Computed values

When the indium aluminum phosphide In₃AlP₄ (space group R3m) is calculated with PBEsol, the lattice constant a is 4.084 Å, the lattice constant c is 40.04 Å, the density is 4.267 g/cm³ and the mean distance to the nearest neighbour is 2.472 Å.
As measured, unstrained BN (phase not stated) has a band gap of 6.4 eV (300 K, indirect). When w-BN ((0001)-plane biaxial strain: +3%, cell clamped out of plane) is calculated with non-SCC DFTB (tight binding), the calculated band gap is 7.99 eV.
When Ag4SSe (aguilarite, P21/c) is measured, the density is 7.59 g/cm³. When Ag4SSe (space group Amm2) is calculated with PBE, the lattice constant a is 7.917 Å, the lattice constant b is 4.651 Å, the lattice constant c is 7.712 Å, the density is 6.345 g/cm³ and the mean distance to the nearest neighbour is 2.482 Å.
When the scandium indium nitride Sc₂InN₃ (space group C2/m) ((001)-plane biaxial strain: +2.4%, cell clamped out of plane) is calculated with PBE, the mean distance to the nearest neighbour is 2.271 Å, the shortest distance from In to its first shell of neighbours is 2.326 Å and the longest distance from In to its first shell of neighbours is 2.392 Å.
In experiments on PbS0.5Se0.5 (alloy, Fm-3m), the band gap is 0.33 eV (300 K). When Pb2 S1 Se1 (space group R-3m) is calculated with HSE06@PBE, the calculated band gap is 0.59 eV.
Measurements on C1 Si1 (phase not stated) find a Poisson's ratio of 0.17 (dense ceramic), a longitudinal speed of sound of 12.2 km/s (ceramic, average over several tests, plate impact tests), a transverse speed of sound of 7.43 km/s (ultrasonic) and a Debye temperature of 1200 K (298 K). We ran PBEsol on C1 Si1 (space group R-3m) and found that its elastic constant C33 is 501.4 GPa, its elastic constant C44 is 116.5 GPa, its Poisson's ratio (Hill average) is 0.182, its longitudinal speed of sound in a polycrystal is 11.65 km/s, its transverse speed of sound in a polycrystal is 7.266 km/s and its elastic Debye temperature is 1074 K.
We ran MACE-MPA-0+D3(BJ) (machine-learned potential) on the barium zirconium tin oxide Ba₂ZrSnO₆ (space group P4/mmm) (under biaxial strain of +1.2% in the (110) plane) and found that its volume is 15.0 Å³ per atom.
When As3 Ga4 Sb1 (space group P-43m) is calculated with GFN1-xTB (tight binding), the volume is 25.3 Å³ per atom.